Computed values

With MACE-MPA-0+D3(BJ) (machine-learned potential), we obtain for a neutral Se-on-Te antisite in Ga4TeSe3 (space group P3m1) (32-atom cell, from the pure elements) a defect formation energy of -0.7 eV.

Calculations on the (110) face of zinc-blende mercury selenide (film thickness 8.7 Å) with r2SCAN meta-GGA yield an ionization energy of 5.5 eV. Experiment gives HgSe (F-43m) an ionisation energy of 5.8 eV (photoelectric threshold).

Calculations on Al$_3$InCu$_2$ (space group Fmm2) with PET-OMat-S (machine-learned potential) yield a shear modulus (Hill average) of 21.41 GPa, a Young's modulus (Hill average) of 59.13 GPa, a Poisson's ratio (Hill average) of 0.381, a longitudinal speed of sound in a polycrystal of 4.487 km/s, a transverse speed of sound in a polycrystal of 1.970 km/s and an elastic Debye temperature of 261.7 K.

Calculations on the (11-20) face of zinc silicon nitride (space group P3m1) (film thickness 13.8 Å) with PBEsol+U (remark: doubtful: it includes the strain energy of another functional's geometry) yield a surface energy of 1.3 J/m2.

With r2SCAN meta-GGA, we obtain for ZnMg$_3$Ag$_2$ (space group P6$_3$/mmc) a density of states within about 0.4 eV of the Fermi level of 0.250 states/eV per atom and a highest zone-centre vibration of the computed cell of 413.1 cm⁻¹.

Calculations on ZrHfN$_2$ (space group P-6m2) with DFT (PBEsol) yield a density of states within about 0.4 eV of the Fermi level of 0.265 states/eV per atom.

With PBE0@PBE, we obtain for the (010) face of SrLiSb (space group Pnma) (film thickness 9.5 Å) an ionization energy of 3.8 eV.

Calculations on a neutral arsenic-site vacancy (site 2 of 5) in Al$_4$In$_2$NAs$_5$ (space group P3m1) (calculated in a cell of 36 atoms) with DFT (PBE) yield a calculated gap between filled and empty levels of 0.000 eV.

Calculations on the (110) surface of zinc-blende GaP (space group F-43m) (15.6 Å film) with HSE06@PBE yield an ionization energy of 5.7 eV. In experiments on it, the ionisation energy is 6.01 eV ((110) face).

Calculations on TiZrSi$_2$ (space group P2$_1$/m) with PET-MAD-S 1.6 (machine-learned potential) yield a shear modulus (Hill average) of 93.53 GPa and a Young's modulus (Hill average) of 227.5 GPa.

With r2SCAN meta-GGA, we obtain for the (001) face of Pt2Mo-type Ni$_2$V (film thickness 7.5 Å) a work function of 4.9 eV.

Calculations on the (10-10) face of Sn$_2$CuAu (space group P-3m1) (film thickness 7.3 Å) with PBE+D3 (remark: doubtful: it includes the strain energy of another functional's geometry) yield a surface energy of 1.1 J/m2.